SevenNet-0 (machine-learned potential) predicts that α-WC (+2.4% [0001] uniaxial strain) has a lowest zone-center optical phonon frequency (negative if imaginary) of 375.1 1/cm.
r²SCAN gives Ru2CuAl (space group #139) (cell parameters taken from Pt2CuAl) a lowest zone-center optical phonon frequency (negative if imaginary) of 106.1 1/cm.
HSE06 gives Li2CdSiSe4 (space group #82) (-1.6% [100] uniaxial strain) a lowest zone-center optical phonon frequency (negative if imaginary) of 60.42 1/cm.
vdW-DF-C09 predicts that Sr2STe (space group P4/mmm) (on the lattice of Ba2STe) has a lowest zone-center optical phonon frequency (negative if imaginary) of -42.23 1/cm.
PET-MAD-S 1.6 (machine-learned potential) gives La2Rh2Ag (space group #10) (+2.4% biaxial strain parallel to (001)) a lowest zone-center optical phonon frequency (negative if imaginary) of 48.60 1/cm.
HSE03 predicts that CdCuOS (space group P4/nmm) (remark: doubtful: it relaxed to a cell whose proportions differ from the given one's by over 8%) has a lowest zone-center optical phonon frequency (negative if imaginary) of 16.49 1/cm.
PBEsol gives hcp Cd (-0.75% [11-20] uniaxial strain) a lowest zone-center optical phonon frequency (negative if imaginary) of 40.36 1/cm, an EPC constant λ of 0.457 and an electronic mean free path ℓ at 300 K of 14.87 nm. Experiment gives unstrained Cd (P63/mmc) an electron–phonon coupling constant of 0.38 (by McMillan's formula, inverted McMillan formula from Tc and the Debye temperature).
rVV10 predicts that LiS8 (space group #2) (pressure: 3 GPa) has a lowest zone-center optical phonon frequency (negative if imaginary) of 46.96 1/cm.